With PET-OMat-S (machine-learned potential), we obtain for ordered GaTe0.5S0.5 in R-3m, no. 166 (+1% (10-10) biaxial strain, out-of-plane dimension fixed) a total energy per atom referenced to zero strain of 1.483 meV atom⁻¹ and an average in-plane normal stress (+ tensile, − compressive) of 1.045 GPa.

Calculations on Pd2BaSb2 in P4/mmm, no. 123 with DFT-LDA yield a calculated Eg of 0.00 eV.

Calculations on ordered GaSb0.75As0.25 in P3m1, no. 156 with PBE+D2 (remark: doubtful: it includes the strain energy of another functional's geometry) yield a ΔEf of -0.11 eV atom⁻¹.

With GFN1-xTB (tight binding), we obtain for CuAu-I Ga0.5Al0.5As (+2% isotropic strain within the (001) plane) a wavenumber of the lowest-lying optical phonon at the Brillouin zone centre (negative if imaginary) of 61.41 cm-1.

Calculations on Pd2BaPGe in P4mm, no. 99 with DFT (PBEsol) yield a calculated Eg of 0.00 eV.

Calculations on ordered PbZr0.5Ti0.5O3 in P4mm, no. 99 with DFT (PBE) (remark: doubtful: it includes the strain energy of another functional's geometry) yield a ΔEf of -2.35 eV atom⁻¹.

With DFT (PBEsol), we obtain for NiMgO2 in R-3m, no. 166 a maximum local spin moment of 1.533 Bohr magnetons.

With SevenNet-0 (machine-learned potential), we obtain for Ti2FeS4 in C2/m, no. 12 (+3% isotropic strain within the (001) plane) a volume per atom of 16.6 Å³ per atom.

With DFT (PBEsol), we obtain for GeSb2Se4 in I-4m2, no. 119 (at 1 GPa) a relative volume change of -1.657 %.

Calculations on ordered NiGe0.25Si0.75 in R3, no. 146 (+2.4% isotropic strain within the (0001) plane) with TPSS yield an average DOS within approximately ±0.2 eV of the Fermi level of 0.356 states/eV per atom.

With DFT (PBE), we obtain for Ta3AlC2 in P63/mmc a volume per atom of 13.4 Å³ per atom. In the lab, it shows a volume of 13.32 Å³/atom (293 K, diffraction).

Calculations on phenacite-type Ge3N4 with HSE06@PBE yield a calculated Eg of 3.63 eV.

Calculations on wurtzite ZnO in P6_3mc, no. 186 (+1.5% isotropic strain within the (0001) plane) with BLYP yield a volume per atom of 13.0 Å³ per atom. Experimentally, unstrained ZnO (P63mc) has a volume of 11.80 Å³/atom (diffraction).

With MACE-MPA-0 (machine-learned potential), we obtain for NbIr2FeO8 in Imm2, no. 44 a wavenumber of the lowest-lying optical phonon at the Brillouin zone centre (negative if imaginary) of 64.24 cm-1.

With DFT-LDA, we obtain for PdS2 in Pa-3, no. 205 (same cell size and shape as PdSe2) an average DOS within approximately ±0.4 eV of the Fermi level of 0.590 states/eV per atom.

With DFT (PBEsol), we obtain for PtCoFe in Imm2, no. 44 an average DOS within approximately ±0.2 eV of the Fermi level of 1.122 states/eV per atom, an average electron speed at the Fermi level of 2.729 10⁵ m/s, a near-EF spin polarization of -62.39 % and a maximum local spin moment of 2.700 Bohr magnetons.

Calculations on ferroelectric TaLiO3 with PBE0@PBE yield a calculated Eg of 6.33 eV. In experiments on it, the band gap is 4.7 eV.

With PET-OMAD-S (machine-learned potential), we obtain for tetragonal perovskite TiBaO3 (-0.5% isotropic strain within the (001) plane) a volume per atom of 12.7 Å³ per atom. When unstrained TiBaO3 (P4mm) is measured, the volume is 12.86 Å³/atom (diffraction).

With PBE0@PBE, we obtain for cubic perovskite HfSrO3 (at 6 GPa) a calculated direct band gap of 6.570 eV. As measured, HfSrO3 (Pnma) has a band gap of 6.1 eV (film, spectroscopic ellipsometry).

Calculations on SnGe4Si7 in Cm, no. 8 (+2.25% [010] uniaxial strain, lateral dimensions fixed) with r2SCAN meta-GGA yield an average nearest-neighbor distance of 2.401 Å, a d_min(Si–first shell) of 2.341 Å and a maximum first-shell Si–neighbour separation r_max of 2.548 Å.

With PBE+U, we obtain for FeInZn4O7 in P6_3/mmc, no. 194 a lattice parameter a of 3.342 Å and a unit-cell edge length c of 33.48 Å. When FeInZn4O7 (P63/mmc) is measured, a = 3.294, c = 32.99 Å ((1,4)-type).

With DFT (PBEsol), we obtain for In4Ag3Au in P3m1, no. 156 (uniaxial strain ∥ [0001]: +0.8%) an average DOS within approximately ±0.2 eV of the Fermi level of 0.318 states/eV per atom, a total energy per atom referenced to zero strain of 0.281 meV atom⁻¹ and a uniaxial stress (+ tensile, − compressive) of 0.554 GPa.

With DFT (PBEsol), we obtain for CrN in P63/mmc (on the lattice of WN) an average DOS within approximately ±0.2 eV of the Fermi level of 0.968 states/eV per atom, an average electron speed at the Fermi level of 2.843 10⁵ m/s, a near-EF spin polarization of 15.87 % and a maximum local spin moment of 0.519 Bohr magnetons. Experimentally, unstrained CrN (orthorhombic antiferromagnetic, Pnma) has an ordered moment of 2.36 μB (for Cr, neutron diffraction).

With revPBE, we obtain for PtNi3 in Pm-3m, no. 221 (same cell size and shape as Ni3Fe) a net magnetization of 0.62 μ_B/atom. Measurements on unstrained PtNi3 (Cu3Au type (L1_2), ordered, Pm-3m) find a saturation moment per atom of 0.38 μB (annealed, ordered; extrapolated to 0 K).